Computed values

We ran r²SCAN+D3(BJ)-ATM on Cs3CuF6 [P-1] and found that its mean atomic volume is 20.2 Å³/atom.
When SrInN [P4/nmm] is calculated with HSE, the DOS near E_F (about ±0.2 eV) is 0.135 states/eV per atom.
We ran r²SCAN on Sc3AlO6 [R-3] and found that its a is 8.681 Å, its unit-cell parameter c is 10.10 Å, its volumetric mass density is 3.898 g/cm^3 and its average nearest-neighbor distance is 1.955 Å.
When Zr2Co [I4/mcm] is calculated with PET-OMat-S (machine-learned potential), the ΔE_f is -0.26 eV per atom. Experiment gives Zr2Co (I4/mcm) a formation enthalpy of -79.19 kJ/mol (298 K, direct synthesis calorimetry).
We ran BLYP on Fe4Al3 [I4/mmm] and found that its magnetization M is 1.16 μB/atom.
When CaPtWO6 [P312] is calculated with r²SCAN, the total (electronic + ionic) dielectric constant is 15.0.
When In7AlAs8 [F-43m] is calculated with HSE, the mean atomic volume is 27.7 Å³/atom.
We ran HSE on SrPt3Si2 [P6/mmm] (remark: doubtful) and found that its DOS near E_F (about ±0.2 eV) is 0.497 states/eV per atom.
When niobium disulfide [R-3m] (under 1.5 GPa pressure) is calculated with BEEF-vdW (remark: without LO-TO splitting), the highest-frequency Γ mode without LO–TO splitting is 392 cm^-1. When NbS2 (3-layer polytype, R3m) at ambient pressure is measured, the highest zone-centre phonon is 450 cm⁻¹ (Raman spectroscopy).
We ran r²SCAN on Cd5SnS4Te2 [P3m1] (remark: without LO-TO splitting) and found that its highest-frequency Γ mode without LO–TO splitting is 281 cm^-1.
We ran r²SCAN on Ti2In [P6_3/mmc] and found that its volumetric mass density is 6.323 g/cm^3, its average nearest-neighbor distance is 2.772 Å, its a is 4.736 Å, its unit-cell parameter c is 5.693 Å and its mean In-site bond distance (CN = 11) is 2.945 Å.
We ran GGA-PBEsol on ZrV3N4 [I4/mmm] and found that its DOS near E_F (about ±0.2 eV) is 0.835 states/eV per atom.
We ran PET-OMat-S+D3(BJ) (machine-learned potential) on NaAlSe2 [C2/c] ((001)-plane biaxial strain: -1.6%) (remark: doubtful: it relaxed to a cell whose proportions differ from the given one's by over 8%; without LO-TO splitting) and found that its highest-frequency Γ mode without LO–TO splitting is 408 cm^-1.
When silica [Cc] ((010)-plane biaxial strain: +1.6%) is calculated with r²SCAN+D4, the total (electronic + ionic) dielectric constant is 3.8. In the lab, unstrained SiO2 (amorphous) shows a static permittivity of 3.9 (298 K).
We ran PET-OMat-S (machine-learned potential) on Zr3FeO [Pm-3m] (remark: not the ground state) and found that its bulk modulus B is 128 GPa.
When CsTaOBrCl3 [P1] is calculated with GGA-PBEsol, the mean atomic volume is 28.6 Å³/atom.
When Sc2Ti4C3 [C2/m] is calculated with r²SCAN, the ΔE_f is -0.70 eV per atom.
When RuNiIr [I4mm] is calculated with r²SCAN, the resistivity ρ at 300 K is 11.2 μΩ cm.
When HfCl4 [I-42m] is calculated with HSE06+D3, the lowest Γ-point phonon frequency excluding acoustic modes (imaginary reported as negative) is 50.63 cm^-1.
We ran GGA-PBEsol on Ra2PdO3 [Immm] and found that its DOS near E_F (about ±0.4 eV) is 0.223 states/eV per atom.
We ran r²SCAN+rVV10 on MnC2 [P6/mmm] (cell parameters taken from MnB2) and found that its DOS near E_F (about ±0.4 eV) is 0.526 states/eV per atom and its largest on-site spin moment is 3.529 Bohr magnetons.
When BaSr2Mg [P4/mmm] is calculated with LDA, the DOS near E_F (about ±0.2 eV) is 1.305 states/eV per atom, the mean magnitude of the group velocity on the Fermi surface is 2.588 10⁵ m/s, the unscreened plasma energy averaged over polarisation directions is 2.926 eV, the intraband plasma energy for polarisation parallel to the basal plane is 3.063 eV, the c-axis Drude plasma frequency is 2.629 eV and the bulk resistivity × MFP, directional mean is 25.54 10⁻¹⁶ Ω m².
We ran GGA-PBEsol on BaHfN2O8 [C2/m] (remark: doubtful) and found that its electron effective mass m* is 1.42 mₑ.
When CaB2Se4 [Cccm] (on the lattice of CaB2S4) is calculated with GGA-PBEsol (remark: doubtful), the total (electronic + ionic) dielectric constant is 9.9.
We ran PET-OMAD-S (machine-learned potential) on bismuth phosphate [Cmcm] (under 8 GPa pressure) and found that its mean atomic volume is 12.4 Å³/atom. Experiment gives BiPO4 (P21/m) at ambient pressure a volume of 13.44 Å³/atom (diffraction).
We ran LDA on Ca2Rh3Sb [R-3m] and found that its ΔE_f is -0.65 eV per atom.
We ran PET-OMat-S (machine-learned potential) on B2 rhodium aluminide [Pm-3m] ((111)-plane biaxial strain: +1%) and found that its mean atomic volume is 13.7 Å³/atom.
We ran r²SCAN on AgCo2Al3 [P4/mmm] and found that its ΔE_f is -0.38 eV per atom.
When MoAg [Amm2] is calculated with PET-OMat-S (machine-learned potential) (remark: without LO-TO splitting), the highest-frequency Γ mode without LO–TO splitting is 238 cm^-1.
When Cd2AgGaTe4 [I-42m] is calculated with r²SCAN, the C13 is 36.81 GPa, the C33 is 54.81 GPa, the C44 is 21.61 GPa, the Poisson's ratio (Hill) is 0.338, the longitudinal acoustic velocity (polycrystalline average) is 3.330 km/s and the speed of sound (shear waves, polycrystal) is 1.648 km/s.
When MnFeAuC [P2/m] is calculated with r²SCAN, the volumetric mass density is 11.20 g/cm^3, the average nearest-neighbor distance is 2.150 Å, the a is 5.040 Å, the lattice parameter b is 2.909 Å, the unit-cell parameter c is 6.673 Å and the interaxial angle β in the conventional cell is 104.3 degrees.
We ran MACE-MPA-0 (machine-learned potential) on Ta3Pd [Pm-3n] and found that its modulus of rigidity (Hill average) is 72.50 GPa, its Young's modulus E in the Hill approximation is 195.3 GPa, its C11 is 354.2 GPa, its C12 is 142.3 GPa, its C44 is 56.03 GPa and its Poisson's ratio (Hill) is 0.347.